Simulation summary

Ag2 Ge1 La1 Si1 (I4mm), (001) plane strained biaxially by -1.2%; HISS; volume 20.0 Å³ per atom
Bi1 In1 S3 (P2$_{1}$/m), +1.6% equibiaxial strain in (010), other strain components zero; DD-RSH-CAM; computed band gap 2.13 eV; vs observed: Bi1 In1 S3 (Pnma): band gap 1.3 eV (film, 500 nm, optical absorption)